When NpRb2I4Br2 (C2/m) is calculated with r2SCAN+rVV10, the volume is 41.0 Å3/atom.
When the Cr-Pd-Au compound CrPdAu2 (Fm-3m) is calculated with r2SCAN meta-GGA, the volume is 16.5 Å3/atom.
When the Fe-Rh-Ir compound Fe4Rh4Ir5 (I4/m) is calculated with r2SCAN meta-GGA, the volume is 13.5 Å3/atom.
We ran r2SCAN+rVV10 on Mg2ZnBi2 (Ibam) and found that its volume is 25.0 Å3/atom.
When ZnPuF6·3H2O (P-1) is calculated with r2SCAN+U, the volume is 9.7 Å3/atom.
We ran r2SCAN meta-GGA on the Mg-In-Ga compound Mg2In3Ga (Pmm2) and found that its volume is 23.0 Å3/atom.
We ran r2SCAN+rVV10 on Ag2ThBr8 (silver thorium bromide) (C2/m) and found that its volume is 34.2 Å3/atom.
We ran r2SCAN+rVV10 on MnK2Se2S (P-1) and found that its volume is 28.4 Å3/atom.
We ran r2SCAN meta-GGA on Zr2AuSb3 (P-4m2) and found that its volume is 23.1 Å3/atom.
We ran r2SCAN meta-GGA on the Au-Zn-Al compound Au12Zn5Al2 (C2/m) and found that its volume is 16.9 Å3/atom.
We ran r2SCAN meta-GGA on HfNbSnB (hafnium niobium tin boride) (P-3m1) and found that its volume is 17.5 Å3/atom.
When RbPu3F10 (rubidium plutonium fluoride) (C2/m) is calculated with r2SCAN+U, the volume is 16.0 Å3/atom.
We ran r2SCAN meta-GGA on the Sr-Pd-Au compound SrPd2Au (R-3m) and found that its volume is 20.2 Å3/atom.
We ran r2SCAN+U on CoPt3O6 (cobalt platinum oxide) (Cmmm) and found that its volume is 11.2 Å3/atom.
We ran r2SCAN+U on CsBaMnO4 (cesium barium manganese oxide) (Pnma) and found that its volume is 18.1 Å3/atom.
When GaRhSe3 (gallium rhodium selenide) (Pnma) is calculated with r2SCAN+rVV10, the volume is 23.5 Å3/atom.
When CrMn2SnN (chromium manganese tin nitride) (P4/mmm) is calculated with r2SCAN meta-GGA, the volume is 13.9 Å3/atom.
We ran r2SCAN+U+rVV10 on CrCsH2F6 (C2/c) and found that its volume is 13.7 Å3/atom.
When the Hf-Zr-Cu compound Hf4ZrCu (P4/mmm) is calculated with r2SCAN meta-GGA, the volume is 20.6 Å3/atom.
We ran r2SCAN meta-GGA on the Ca-Ir-Ga compound CaIrGa6 (P4/mmm) and found that its volume is 18.6 Å3/atom.
When ammonium fluorotitanate ((NH4)2TiF6) (P-3m1) is calculated with r2SCAN+rVV10, the volume is 8.1 Å3/atom. Experimentally, it has a volume of 8.39 Å³/atom (diffraction).
We ran r2SCAN+U on Na2MgCrF7 (sodium magnesium chromium fluoride) (Imma) and found that its volume is 12.2 Å3/atom.
When PrPd2Al (Pnma) is calculated with r2SCAN meta-GGA, the volume is 19.6 Å3/atom.
When Rb2Sc2ZrS6 (rubidium scandium zirconium sulfide) (C2/m) is calculated with r2SCAN+rVV10, the volume is 25.7 Å3/atom.
We ran r2SCAN meta-GGA on the Hf-Ti-Rh compound HfTiRh (P4/mmm) and found that its volume is 16.9 Å3/atom.
We ran r2SCAN+U on HoNiO3 (Pnma) and found that its volume is 10.5 Å3/atom. In the lab, HoNiO3 (Pnma) shows a volume of 10.60 Å³/atom (diffraction).
When SnCs2Te2Se (C2/m) is calculated with r2SCAN+rVV10, the volume is 44.2 Å3/atom.
We ran r2SCAN meta-GGA on Sn2Ga3RhScY2 (Amm2) and found that its volume is 21.0 Å3/atom.
When Sc2Fe3Ru (R-3m) is calculated with r2SCAN meta-GGA, the volume is 15.1 Å3/atom.
We ran r2SCAN+U on WCs3Cl2F6 (C2/m) and found that its volume is 29.8 Å3/atom.
When Ag3Br2Cl2 (P-1) is calculated with r2SCAN+rVV10, the volume is 23.6 Å3/atom.
We ran r2SCAN meta-GGA on the Pt-Cu-Ga compound Pt6CuGa2 (P4_2/mnm) and found that its volume is 14.6 Å3/atom.